Ag2(NH3)(N5)2 (P21/c): calculated and measured properties

Volume: calculated: r²SCAN 12.04 Å³/atom | experiment: 12.06 Å³/atom (220 K, diffraction)